As2In3Sb (P3m1), neutral V_As (site 1 of 4), 36 atoms per supercell by LDA (remark: doubtful) → total magnetization of the cell 0.269 μB, largest on-site spin moment 0.044 μB
RbPb2I5 (I4/mcm), Se substituting for I (4-fold site), 10% Se by PBE → total magnetization of the cell 1 μB, largest on-site spin moment 0.318 μB
MgO3Zn2 (Imm2), (010) surface, t_film = 19.4 Å by PBE (remark: doubtful: it includes the strain energy of another functional's geometry) → γ_surf 0.9 J/m^2
C2NbTi (P4/mmm), (110) surface, t_film = 11.0 Å by WC → work function Φ 3.8 eV
rutile HfO2 (P42/mnm), (001) surface, 19.4 Å film by PBE → γ_surf 1.7 J/m^2
AlCl3, 2D sheet by PBE → ionization potential 8.0 eV
Ge by PBEsol → Poisson's ratio νH in the Hill approximation 0.218, aggregate compressional wave velocity VP 5.005 km s⁻¹, S-wave velocity of the polycrystalline material 3.005 km s⁻¹, θD from the mean sound velocity 347.9 K; vs observed: Poisson's ratio 0.28, longitudinal speed of sound 5400 m/s, or 5.4 km/s, transverse speed of sound 3.2 km/s (cubic), Debye temperature 374 K (diamond, 300 K)
rhombohedral LiNbO3 (R3c) by PET-MAD-S 1.6 (machine-learned potential) → volume per atom 11 A^3/atom; vs observed: volume 10.62 Å³/atom (293 K, diffraction)